Q: What does r2SCAN+rVV10 give for HfBBr in No. 160?
A: The volume is 16.4 Å³/atom.

Q: What does DFT-r2SCAN give for LuAlSi in No. 187?
A: The volume is 18.8 Å³/atom.

Q: What does DFT-PBE give for Li2LaSn in No. 225?
A: The formation energy is -0.49 eV/atom.

Task: estimate the DFT-r2SCAN result for BaLa2PdO5 in P4/mbm.
Answer: density 7.09 g/cm³, energy above competing phases -27 meV/atom and cohesive energy 6.03 eV/atom

Q: What does r2SCAN+rVV10 give for rubidium hexafluoronickelate(IV) (Rb2NiF6) in No. 225?
A: The volume is 15.8 Å³/atom.
In the lab, Rb2NiF6 (Fm-3m) shows a volume of 16.83 Å³/atom (diffraction).

Q: What does DFT-r2SCAN give for LiCdPSe4 in I-4?
A: The density is 4.06 g/cm³, the energy above competing phases is 32 meV/atom and the cohesive energy is 2.90 eV/atom.

Q: What does HSE06+D3 give for Li6NI3 in No. 148?
A: The theoretical band gap is 3.96 eV.

Task: estimate the DFT-r2SCAN result for Ca3Au3SnP2 in No. 189.
Answer: density 7.84 g/cm³, cohesive energy 3.82 eV/atom and states at Fermi level 0.18 per eV per atom